Simulation summary

[r²SCAN+rVV10] Ti5As2 [P21/m, no. 11]: V/N = 16.0 A^3/atom
[PBEsol] AuIn2Sn [P-3m1, no. 164]: V/N = 24.6 A^3/atom
[HSE06+D3] As2O3 [P-421c, no. 114]: V/N = 19.7 A^3/atom; vs experimental value: As2O3 (P21/c): volume = 15.41 Å³/atom (diffraction)
[r2SCAN] Cr3WN4 [P-6m2]: V/N = 9.0 A^3/atom
[r2SCAN] Ti7TaFe8 [Pm-3m, no. 221]: V/N = 13.0 A^3/atom
[r2SCAN] Al4O5 [R-3m, no. 166]: V/N = 11.7 A^3/atom
[r²SCAN+rVV10] RhAs4 [C2/c, no. 15]: V/N = 19.9 A^3/atom
[r²SCAN+U] Ag2HfVO5 [P4/nmm, no. 129]: V/N = 13.0 A^3/atom
[r²SCAN+rVV10] Pb2S [Pmma, no. 51]: V/N = 27.8 A^3/atom
[r²SCAN+U] TiRuO4 [Pmn21]: V/N = 10.5 A^3/atom
[r2SCAN] LaAg5In2 [R-3m, no. 166]: V/N = 21.4 A^3/atom
[r2SCAN] Mo5N4 [Cm, no. 8]: V/N = 10.7 A^3/atom
[r²SCAN+rVV10] ZnIr2S5 [P21/m, no. 11]: V/N = 18.1 A^3/atom
[r²SCAN+rVV10] BiAl3Te6 [P-31m]: V/N = 33.2 A^3/atom
[HSE06] SrB4O7 [P41212, no. 92]: V/N = 8.4 A^3/atom; vs experimental value: SrB4O7 (Pmn21): volume = 8.37 Å³/atom (diffraction)
[r2SCAN] Zr2Ta2Os3Zn [R-3m, no. 166]: V/N = 17.0 A^3/atom
[r2SCAN] Ti4Mn5Al [P4/m]: V/N = 14.5 A^3/atom
[r2SCAN] MnB2 [R-3m, no. 166]: V/N = 8.0 A^3/atom; vs experimental value: MnB2 (P6/mmm): volume = 7.93 Å³/atom (diffraction)
[r²SCAN+U] epsilon-TiO, no spin: V/N = 10.3 A^3/atom; vs experimental value: TiO (Fm-3m): volume = 9.11 Å³/atom (diffraction)
[r2SCAN] Y2AgIn2 [P21/m]: V/N = 25.5 A^3/atom
[r²SCAN+rVV10] PbTiO4 [P2/c, no. 13]: V/N = 11.9 A^3/atom
[r²SCAN+rVV10] Ag4MnO3S [P1, no. 1]: V/N = 14.7 A^3/atom
[r²SCAN+rVV10] MgCO3·5H2O [P-1]: V/N = 7.8 A^3/atom
[r²SCAN+rVV10] Rh2Al2Bi [P3m1, no. 156]: V/N = 17.6 A^3/atom